Crystal  Space group  Case  Theory  Result  measured
RuIr  P6̄m2  (112̄0) surface, 5.4-Å-thick slab  PBEsol  E_vac − EF 4.82 eV  -
Y₂TaNbO₈  C2  N incorporated on the O sublattice (N_{O}) (site 2 of 4), 12.5% N doping  HSE06@PBE  calculated maximum bandgap in the neighbourhood of the Fermi energy 2.799 eV; calculated highest occupied to lowest unoccupied eigenvalue gap 1.682 eV; total spin moment per cell 1 μB; maximum atom-resolved spin moment 0.246 μB  -
palladium diselenide (PdSe₂)  Pa3̄  -  PBE  average volume per atom 20.5 Å³/atom  PdSe2 (Pbca): volume 21.20 Å³/atom (diffraction)
W₃MoO₁₂  Amm2  Cl incorporated on the O sublattice (Cl_{O}) (site 4 of 5), substituted fraction x = 1/24  PBEsol  substitutional energy 2.08 eV  -